Q: What does WC give for YSc2Ga3N6 (P-3m1, no. 164) (at the lattice parameters of YSc2Al3N6)?
A: The theoretical lowest direct band-gap energy E_dir is 0.673 eV.

Q: What does PBEsol+D3(BJ) give for zinc-blende gallium(III) nitride (F-43m, no. 216) (-1.2% isotropic strain within the (110) plane)?
A: The theoretical lowest direct band-gap energy E_dir is 1.852 eV.
Experiment gives unstrained GaN (β, F-43m) a band gap of 3.23 eV (300 K, direct).

Task: estimate the GW (G₀W₀@PBEsol) result for CdZn5Se6 (P-4m2, no. 115).
Answer: theoretical lowest direct band-gap energy E_dir 1.964 eV
In the lab, CdZn5Se6 (alloy, F-43m) shows a band gap of 2.43 eV (295 K, free-exciton photoluminescence).

Q: What does HSE06 give for K2Li4AsSb (Pmm2, no. 25)?
A: The theoretical lowest direct band-gap energy E_dir is 1.389 eV.